Computed values

Ti2NiCu intermetallic (space group P4/nmm) by EAM (force field) => volume per atom 14.5 Å3/atom
Ir (iridium) by TPSS => near-Fermi-level density of states (DOS, window half-width ≈ 0.4 eV) 0.981 states/eV per atom, ħω_p (directional average) 10.38 eV, mean ρ0 × λ over crystal directions 3.762 10⁻¹⁶ Ω m²; vs measured: Ir (Fm-3m): product of resistivity and mean free path 3.8 10⁻¹⁶ Ω m² (film, 295 K, by Fuchs' model, Fuchs-Sondheimer fit of resistivity against thickness)
WMoS2TeSe (space group P3m1), 2 + 2 superlattice by PBE+D3(BJ) (remark: doubtful: the gap is so narrow that the bands may be inverted) => hole effective mass mh* harmonically averaged over directions 1.062 m_0
TiMo2RuCN (space group Imm2), 1 + 1 superlattice by revPBE => near-Fermi-level density of states (DOS, window half-width ≈ 0.4 eV) 0.558 states/eV per atom
platinum nickel selenide (PtNiSe2), nanosheet, bilayer, parallel stacking, Se over Ni by PBE+D3(BJ) => unit-cell edge length a 3.640 angstrom, avg. NN distance rNN 2.372 angstrom, distance between the outermost atomic planes 10.17 angstrom, distance between the centres of the two layers 6.493 angstrom
LaThZn4 intermetallic (space group Pmma), 2/2 superlattice by DFT (LDA) => near-Fermi-level density of states (DOS, window half-width ≈ 0.4 eV) 0.939 states/eV per atom
Ta2Nb4C3N3 (space group Pm), 1 + 1 superlattice by DFT-PBE => formation energy from the elements -0.72 eV atom⁻¹
GaCBr, nanosheet by PBE+D3(BJ) (remark: doubtful) => near-Fermi-level density of states (DOS, window half-width ≈ 0.2 eV) 0.135 states/eV per atom
ordered GaSe0.5S0.5, nanosheet, 2L, θ = 180°, S atop Ga by r²SCAN+D3(BJ) (remark: doubtful) => ionisation energy 5.78 eV
Al2PbGeI2, nanosheet, 2L, θ = 180°, I atop Al by DFT (LDA) (remark: doubtful) => work function φ 4.15 eV
Ta4MoWCo2 (space group P4/mmm), 1 + 1 superlattice by DFT (LDA) => net spin moment 0.21 μ_B/atom
AlAs (aluminium arsenide) by SevenNet-0 (machine-learned potential) => VRH shear modulus G 35.03 GPa, Hill Young's modulus EH 89.87 GPa, elastic modulus C11 102.6 GPa, elastic modulus C12 52.13 GPa, elastic modulus C44 43.61 GPa, Poisson's ratio (Hill) 0.283; vs measured: shear modulus 42.4 GPa, Young's modulus 116 GPa, C11 119.9 GPa (zincblende), C12 57.2 GPa (zinc blende, 300 K), C44 59.5 GPa (zinc blende, 300 K), Poisson's ratio 0.26 (zincblende)
CoZnOTe (space group P3m1) by DFT-PBEsol => volume per atom 17.1 Å3/atom
InAlSbAs (space group Pm), 1 + 1 superlattice by DFT-PBE => mean As–neighbor distance (4 nearest neighbors) 2.623 angstrom, mean Sb–neighbor distance (4 nearest neighbors) 2.750 angstrom
CdHgZn2Se4 (space group P3m1), 2 + 2 superlattice by Stillinger-Weber (force field) => volume per atom 25.2 Å3/atom
WB4 (tungsten tetraboride) (space group Immm) by DFT-r2SCAN => calculated energy band gap 0.00 eV